DFT results

At the DFT (r2SCAN) level, AuGa24B7N32 (P1, no. 1) shows an average volume per atom of 10.5 Å³/atom. As measured, RbAgO (I4/mmm) has a volume of 23.74 Å³/atom (diffraction). At the hybrid DFT (HSE06) level, RbAgO (I4/mmm, no. 139) shows an average volume per atom of 25.0 Å³/atom. At the DFT (r2SCAN) level, Y7MnAl24O48 (P1, no. 1) shows an average volume per atom of 10.6 Å³/atom. According to DFT (r2SCAN), La4TcSi5O18 (P1, no. 1) has an average volume per atom of 14.2 Å³/atom. According to DFT (r2SCAN), GdZnIn (P63/mmc, no. 194) has an average volume per atom of 22.9 Å³/atom. According to DFT (r2SCAN), Ho3Tl (Pm-3m, no. 221) has an average volume per atom of 27.6 Å³/atom. At the r2SCANh level, Ga7Al24AsN32 (Cm) shows an average volume per atom of 10.7 Å³/atom. According to DFT (r2SCAN), TiCoPt (Cmcm) has an average volume per atom of 13.8 Å³/atom. According to r2SCAN+rVV10, AgPbSbTe3 (Imm2) has an average volume per atom of 30.0 Å³/atom. At the HSE06+D3 level, Sr3Ga2O6 (I4/mmm, no. 139) shows an average volume per atom of 13.2 Å³/atom. According to vdW-DF3-opt2, Ba4Cu (P-3m1) has an average volume per atom of 49.1 Å³/atom. At the HSEsol level, In10Si2O19 (Cmc21, no. 36) shows an average volume per atom of 14.3 Å³/atom. According to DFT (r2SCAN), BiAuO2 (C2/c) has an average volume per atom of 19.1 Å³/atom. According to hybrid DFT (HSE06), KNaTiO3 (C2/c, no. 15) has an average volume per atom of 14.4 Å³/atom. At the DFT (r2SCAN) level, CuGePSe (R3m, no. 160) shows an average volume per atom of 20.3 Å³/atom. At the DFT (r2SCAN) level, HfZr5N6 (C2/m, no. 12) shows an average volume per atom of 12.0 Å³/atom.